Computed values

DFT-PBEsol gives BaCoSn$_3$ [I4mm] (+3.6% shear strain between [110] and [001]) a density of states within about 0.2 eV of the Fermi energy of 0.490 states/eV per atom, a strain energy per atom of 3.200 meV/atom and a τ$_{shear}$ of 1.159 GPa.

DFT-PBEsol predicts that Mo5Al2C2N [R-3m] (on the lattice of Ti5Al2C2N) has a density of states within about 0.2 eV of the Fermi energy of 0.744 states/eV per atom.

PET-MAD-S 1.6 (machine-learned potential) gives Cs$_3$Cu$_2$Cl$_3$IBr [I-4m2] (remark: without LO-TO splitting) a highest Γ-point phonon frequency of 253 1/cm.

DFT-r2SCAN gives PdFe$_5$B$_2$ [Immm] a computed energy gap of 0.0 eV.

HSE06@PBE predicts that GaAlN$_2$ [Cm] (-0.75% biaxial strain in the (100) plane) has a computed energy gap of 4.4 eV.

DFT-r2SCAN gives Ti3Sn [Cmcm] (-4.5% biaxial strain in the (001) plane) an a-axis lattice constant of 5.475 Å, a length of lattice vector b of 10.02 Å, a lattice parameter c of 4.873 Å, a ρ$_{calc}$ of 6.518 g/cm3, a mean NN distance of 2.693 Å and a shortest bond length from Ti to its first coordination sphere of 2.646 Å. Measurements on Ti3Sn (Cmcm) find a = 5.87, b = 10.37, c = 4.76 Å (93 K, powder X-ray diffraction, on the paper's own axes). Measurements on unstrained Ti3Sn (P63/mmc) find a density of 6 g/cm³.

LAK predicts that HfZrTiN$_3$ [P2$_1$/m] has a density of states within about 0.4 eV of the Fermi energy of 0.343 states/eV per atom.

r2SCAN-L predicts that HfTa2SiC4 [R3m] (remark: doubtful: it includes the strain energy of another functional's geometry) has a ΔE$_f$ of -0.4 eV per atom.